Formula, Space group, Case, Functional, Remark, Result, lab value
MoP, "P-6m2, hexagonal", "+1.6% [0001] uniaxial strain, lateral dimensions fixed", DFT (r2SCAN), -, resistivity from phonons at 300 K (in the basal plane) 13.42 μΩ cm; resistivity from phonons at 300 K (along c) 9.793 μΩ cm; electron-phonon coupling constant λ 0.291; electrons' mean free path at 300 K 10.12 nm, -
ordered Zr0.5Hf0.5C, "P4/mmm, tetragonal", same cell size and shape as ZrTaC2, DFT (PBEsol), -, resistivity from phonons at 300 K (in the basal plane) 12.05 μΩ cm; resistivity from phonons at 300 K (along c) 11.79 μΩ cm; electron-phonon coupling constant λ 0.151; electrons' mean free path at 300 K 28.50 nm, -
CuZn, "P6_3/mmc, hexagonal", -, DFT (PBEsol), -, resistivity from phonons at 300 K (in the basal plane) 3.995 μΩ cm; resistivity from phonons at 300 K (along c) 3.294 μΩ cm; electron-phonon coupling constant λ 0.261; electrons' mean free path at 300 K 20.51 nm, "CuZn (β, Pm-3m): resistivity = 4 μΩ cm (298 K, ordered, approximate, read from composition curve); CuZn (Pm-3m): resistivity = 6 μΩ cm (298 K)"
InTe-II, -, -3% isotropic strain within the (111) plane, DFT (r2SCAN), -, resistivity from phonons at 300 K (in the basal plane) 22.61 μΩ cm; resistivity from phonons at 300 K (along c) 20.37 μΩ cm; electron-phonon coupling constant λ 0.759; electrons' mean free path at 300 K 5.942 nm, "unstrained InTe (cubic rocksalt, Fm-3m): electron–phonon coupling constant = 0.63 (by McMillan's formula, specific heat with McMillan formula)"
CN2TiW2, "P-6m2, hexagonal", -, DFT (r2SCAN), -, resistivity from phonons at 300 K (in the basal plane) 19.47 μΩ cm; resistivity from phonons at 300 K (along c) 89.54 μΩ cm; electron-phonon coupling constant λ 0.163; electrons' mean free path at 300 K 11.65 nm, -
AlB2-type B2Mg, "P6/mmm, hexagonal", -, DFT (r2SCAN), -, resistivity from phonons at 300 K (in the basal plane) 6.637 μΩ cm; resistivity from phonons at 300 K (along c) 6.189 μΩ cm; electron-phonon coupling constant λ 0.683; electrons' mean free path at 300 K 18.51 nm, "resistivity = 10 μΩ cm (AlB2 type, 300 K, clean sample), resistivity = 9.6 μΩ cm (polycrystal, 300 K), electron–phonon coupling constant = 0.9 (by McMillan's formula, from measured Tc and average phonon energy, mu* = 0.1 assumed)"
AlB2-type ZrB2, P6/mmm, -, DFT (PBEsol), -, resistivity from phonons at 300 K (in the basal plane) 4.494 μΩ cm; resistivity from phonons at 300 K (along c) 5.641 μΩ cm; electron-phonon coupling constant λ 0.115; electrons' mean free path at 300 K 50.84 nm, "resistivity = 9.2 μΩ cm (AlB2 type, 293 K)"
AlB2-type B2Y, "P6/mmm, hexagonal", external pressure of 12 GPa, DFT (r2SCAN), -, resistivity from phonons at 300 K (in the basal plane) 11.80 μΩ cm; resistivity from phonons at 300 K (along c) 14.04 μΩ cm; electron-phonon coupling constant λ 0.396; electrons' mean free path at 300 K 11.10 nm, "B2Y (P6/mmm) at ambient pressure: resistivity = 39 μΩ cm (single crystal, in the basal plane, 293 K), resistivity = 39 μΩ cm (300 K)"
hcp Zn, -, -, DFT (r2SCAN), -, resistivity from phonons at 300 K (in the basal plane) 5.688 μΩ cm; resistivity from phonons at 300 K (along c) 5.447 μΩ cm; electron-phonon coupling constant λ 0.382; electrons' mean free path at 300 K 18.53 nm, "resistivity = 5.9 μΩ cm (hexagonal, single crystal, in the basal plane, 298 K), resistivity = 6 μΩ cm (along c, heading says room temperature, text says near 0 C), electron–phonon coupling constant = 0.38 (by McMillan's formula, from Tc and Debye temperature, mu* = 0.1)"
Ga3Pt2, "P-3m1, trigonal", -, DFT (PBEsol), -, resistivity from phonons at 300 K (in the basal plane) 12.99 μΩ cm; resistivity from phonons at 300 K (along c) 26.54 μΩ cm; electron-phonon coupling constant λ 0.361; electrons' mean free path at 300 K 11.61 nm, -
Au2InSn, "P-6m2, hexagonal", same cell size and shape as Au2AgSn, DFT (PBEsol), -, resistivity from phonons at 300 K (in the basal plane) 9.422 μΩ cm; resistivity from phonons at 300 K (along c) 15.35 μΩ cm; electron-phonon coupling constant λ 0.435; electrons' mean free path at 300 K 11.44 nm, -
AuTi, "P4/nmm, tetragonal", same cell size and shape as TiCu, DFT (PBEsol), -, resistivity from phonons at 300 K (in the basal plane) 7.606 μΩ cm; resistivity from phonons at 300 K (along c) 17.50 μΩ cm; electron-phonon coupling constant λ 0.192; electrons' mean free path at 300 K 13.12 nm, -
hexagonal NiS, -, -, DFT (PBEsol), -, resistivity from phonons at 300 K (in the basal plane) 53.03 μΩ cm; resistivity from phonons at 300 K (along c) 28.64 μΩ cm; electron-phonon coupling constant λ 0.806; electrons' mean free path at 300 K 3.014 nm, -
δ-Al3Ni2, -, external pressure of 2 GPa, DFT (PBEsol), -, resistivity from phonons at 300 K (in the basal plane) 4.491 μΩ cm; resistivity from phonons at 300 K (along c) 6.329 μΩ cm; electron-phonon coupling constant λ 0.134; electrons' mean free path at 300 K 29.44 nm, -
hcp Y, P63/mmc, -, DFT (PBEsol), doubtful, resistivity from phonons at 300 K (in the basal plane) 69.80 μΩ cm; resistivity from phonons at 300 K (along c) 31.57 μΩ cm, "resistivity = 72.5 μΩ cm (in the basal plane, 295 K, handbook value), resistivity = 35 μΩ cm (hexagonal, along c)"
Ag2O, "P-3m1, trigonal", same cell size and shape as Ti2O, DFT (r2SCAN), -, resistivity from phonons at 300 K (in the basal plane) 18.68 μΩ cm; resistivity from phonons at 300 K (along c) 16.89 μΩ cm; electron-phonon coupling constant λ 0.374; electrons' mean free path at 300 K 6.028 nm, -
Mo, Im-3m, "+3% uniaxial strain along [111], other dimensions held", DFT (r2SCAN), -, resistivity from phonons at 300 K (in the basal plane) 6.098 μΩ cm; resistivity from phonons at 300 K (along c) 6.110 μΩ cm; electron-phonon coupling constant λ 0.440; electrons' mean free path at 300 K 12.28 nm, "Mo (bcc, Im-3m): electron–phonon coupling constant = 0.41 (by McMillan's formula, Coulomb pseudopotential taken as 0.13); unstrained Mo (Im-3m): resistivity = 5 μΩ cm (bulk)"
fluorite-type H2La, "Fm-3m, cubic", -0.5% isotropic strain within the (001) plane, DFT (r2SCAN), -, resistivity from phonons at 300 K (in the basal plane) 21.22 μΩ cm; resistivity from phonons at 300 K (along c) 21.88 μΩ cm; electron-phonon coupling constant λ 0.259; electrons' mean free path at 300 K 8.174 nm, unstrained H2La (Fm-3m): resistivity = 30 μΩ cm (295 K)
AuCu3-type YIn3, Pm-3m, +0.5% biaxial strain in the (001) plane, DFT (PBEsol), -, resistivity from phonons at 300 K (in the basal plane) 13.16 μΩ cm; resistivity from phonons at 300 K (along c) 12.54 μΩ cm; electron-phonon coupling constant λ 0.468; electrons' mean free path at 300 K 9.499 nm, "unstrained YIn3 (Pm-3m): resistivity = 8 μΩ cm (single crystal, 295 K, four-wire resistance)"
AlTi, "I4_1/amd, tetragonal", -, DFT (r2SCAN), -, resistivity from phonons at 300 K (in the basal plane) 28.89 μΩ cm; resistivity from phonons at 300 K (along c) 21.80 μΩ cm; electron-phonon coupling constant λ 0.189; electrons' mean free path at 300 K 9.160 nm, AlTi (P4/mmm): resistivity = 31 μΩ cm (295 K); AlTi (phase not stated): resistivity = 48.5 μΩ cm (fused sample)
AuHf2, "I4/mmm, tetragonal", -, DFT (PBEsol), -, resistivity from phonons at 300 K (in the basal plane) 27.29 μΩ cm; resistivity from phonons at 300 K (along c) 27.80 μΩ cm; electron-phonon coupling constant λ 0.323; electrons' mean free path at 300 K 8.411 nm, -
β-LiAl, Fd-3m, "+3% uniaxial strain along [111], other dimensions held", DFT (r2SCAN), -, resistivity from phonons at 300 K (in the basal plane) 36.27 μΩ cm; resistivity from phonons at 300 K (along c) 28.04 μΩ cm; electron-phonon coupling constant λ 0.235; electrons' mean free path at 300 K 16.75 nm, "unstrained LiAl (Fd-3m): resistivity = 21 μΩ cm (295 K), resistivity = 27 μΩ cm (295 K)"
AsNbSi, "P4/nmm, tetragonal", -3.6% isotropic strain within the (001) plane, DFT (r2SCAN), "doubtful: the k-mesh, or the interpolation on it, may be too coarse", resistivity from phonons at 300 K (in the basal plane) 26.32 μΩ cm; resistivity from phonons at 300 K (along c) 56.10 μΩ cm; electron-phonon coupling constant λ 0.167; electrons' mean free path at 300 K 19.48 nm, unstrained AsNbSi (P4/nmm): resistivity = 410 μΩ cm (300 K)
C15 HfW2, "Fd-3m, cubic", "ε_[111] = -0.5%, uniaxial", DFT (PBEsol), -, resistivity from phonons at 300 K (in the basal plane) 10.97 μΩ cm; resistivity from phonons at 300 K (along c) 10.93 μΩ cm; electron-phonon coupling constant λ 0.212; electrons' mean free path at 300 K 15.19 nm, -